Calculated properties

1. cubic aluminium nitride (AlN) (Fm-3m, cubic), Cr on the Al site, 1 in 27: AK13 computed maximum bandgap in the neighbourhood of the Fermi energy 3.114 eV, computed gap between the highest occupied and lowest unoccupied levels 3.114 eV [experiment: undoped AlN (phase not stated): band gap = 6.2 eV (extrapolated to 0 K, Varshni fit)]
2. trigonal Se5TeZn6 (P31m, trigonal), (10-10)-oriented surface, 12.1 Å film: OFR2 (remark: doubtful: it includes the strain energy of another functional's geometry) E_surf 0.38 J/m^2
3. trigonal Cd2SSe2Zn (P3m1, trigonal), (11-20)-oriented surface, 6.2 Å film: PET-OMat-S (machine-learned potential) E_surf 0.31 J/m^2
4. tetragonal Sc5Ir4In intermetallic (P4/mmm, tetragonal), (101)-oriented surface, 9.2 Å film: r2SCAN meta-GGA avg. NN distance r_NN 2.668 Å, z_max − z_min of the slab's atomic positions 8.458 Å, minimum atomic pair distance r_min 2.524 Å
5. SrCa2YPt (P2/m), W substituting for Sr, 1 in 6: TM (remark: doubtful: it includes the strain energy of another functional's geometry) energy of substitution 4.49 eV
6. Sc8As4S3 (C2/m), In substituting for Sc (next to 3 As and 2 S), 6.25% In: r2SCAN-L electronic density of states near the Fermi level (within about 0.4 eV) 0.423 states/eV per atom
7. tetragonal FePt2Ni intermetallic (I-4m2, tetragonal), (100)-oriented surface, 3.7 Å film: r2SCAN+rVV10 (remark: doubtful) spin polarisation near the Fermi level -55.25 %
8. cubic scandium carbide Sc4C3 (I-43d, cubic): DFT (PBEsol) longitudinal sound velocity v_l (polycrystalline) 7.534 km s⁻¹, transverse acoustic velocity v_T in polycrystalline form 4.366 km s⁻¹, Debye temperature from elastic wave velocities 614.3 K
9. monoclinic cadmium zinc sulfide Cd2Zn3S5 (C2, monoclinic), (100)-oriented surface, 17.6 Å film: vdW-DF3-opt2 ionisation energy 5.84 eV
10. trigonal AuCu3Sn2Bi2 intermetallic (P3m1, trigonal): rev-vdW-DF2 electronic density of states near the Fermi level (within about 0.4 eV) 0.402 states/eV per atom
11. tantalum tungsten tin sulfide TaW2SnS8, neutral S vacancy (next to 1 Ta and 2 W) in a sheet, 36-atom cell, from the pure elements: MACE-MPA-0 (machine-learned potential) ΔE_f 2.70 eV
12. tetragonal magnesium zinc selenide Mg2Zn3Se5 (I-4m2, tetragonal), (100)-oriented surface, 4.1 Å film: WC computed energy gap 2.94 eV
13. orthorhombic Ge2PdPt5Si (Amm2, orthorhombic), (010)-oriented surface, 22.8 Å film: r2SCAN meta-GGA E_surf 1.33 J/m^2
14. LiNbO3-type magnesium titanium trioxide (R3c, rhombohedral): SG4 (remark: doubtful) electron band mass 1.85 m_0
15. hexagonal Mg2Ga intermetallic (P63/mmc, hexagonal): PBEsol+D3(BJ) electronic density of states near the Fermi level (within about 0.2 eV) 0.368 states/eV per atom
16. tetragonal niobium tetratelluride (NbTe4) (P4/mcc, tetragonal): MACE-MPA-0 (machine-learned potential) average volume per atom 29.5 Å^3/atom [experiment: volume = 27.67 Å³/atom (diffraction)]